Simulation summary

## Al$_{2}$Pd$_{4}$YLa [P$\bar{6}$m2]
DFT-r2SCAN results
volume per atom: 19.7 Å³/atom

## PdFe [I4$_{1}$/amd], (001)-plane biaxial strain: -0.5%
DFT-HSE06 results
volume per atom: 14.1 Å³/atom

## corundum-type Ga$_{2}$O$_{3}$
TM results
volume per atom: 9.8 Å³/atom
lab value: Ga2O3 (C2/m): volume = 10.44 Å³/atom (273 K, diffraction)

## NbVC [R3m]
DFT-r2SCAN results
volume per atom: 12.6 Å³/atom

## Al$_{3}$NiRu$_{2}$ [P$\bar{3}$m1], (0001)-plane biaxial strain: +1.5%
SevenNet-0 (machine-learned potential) results
volume per atom: 13.4 Å³/atom

## Au$_{4}$PdSr [F$\bar{4}$3m]
DFT-r2SCAN results
volume per atom: 20.1 Å³/atom

## BaPtWO6 [P312]
vdW-DF-C09 results
volume per atom: 15.2 Å³/atom

## ZrSc$_{2}$MgO$_{6}$ [R3]
rigid-ion Morse (force field) results
volume per atom: 11.8 Å³/atom